Calculated properties

compound & space group & system & experiment & functional & result \\
\hline
Pb7Bi4Se13 & C2/m & -0.5% uniaxial strain along [100] & - & DFT-PBEsol & hole mass (harmonic mean over directions) 1.010 m_e; energy relative to the unstrained cell 0.090 meV/atom; uniaxial stress, positive in tension -0.195 GPa \\
MnPdPt2Ni4 & Pmm2 & - & - & PET-OMat-S (machine-learned potential) & lowest optical phonon at the zone centre (negative if imaginary) 88.76 cm⁻¹ \\
K$_{6}$NiO$_{4}$ & #186 & - & - & DFT (r2SCAN) & magnetic moment 0.18 μB/atom \\
SnSi$_{4}$C$_{3}$Ge$_{2}$ & #156 & pressure: 5 GPa & - & DFT-PBEsol & density of states within about 0.2 eV of the Fermi level 0.156 states/eV per atom \\
RuCo2NiSi8 & C2/m & +1% biaxial strain in the (010) plane & - & revPBE & volume 13.9 Å³/atom \\
24R-carborundum & - & pressure: 6 GPa & SiC (24-layer polytype, R3m) at ambient pressure: volume = 10.37 Å³/atom (diffraction) & DFT (LDA) & volume 10.0 Å³/atom \\
V5Si3 & P63/mcm & - & - & LAK & density of states within about 0.4 eV of the Fermi level 0.641 states/eV per atom; spin polarisation near the Fermi level 5.08 %; largest spin moment on one atom 0.742 μB \\
zinc-blende ZnSe & F-43m & -0.5% biaxial strain in the (001) plane & unstrained ZnSe (F-43m): volume = 22.76 Å³/atom (diffraction) & DFT-PBEsol & volume 22.3 Å³/atom \\